Calculated properties

compound & symmetry & theory & result & measured \\
\hline
hexagonal Nb5CuSn3 & P63/mcm, hexagonal & r2SCAN meta-GGA & enthalpy of formation -0.2 eV per atom & - \\
rhombohedral InOF (indium oxyfluoride) & R-3m, rhombohedral & r²SCAN+rVV10 & volume per atom 12 Å3/atom & InOF (Fddd): volume 12.48 Å³/atom (diffraction) \\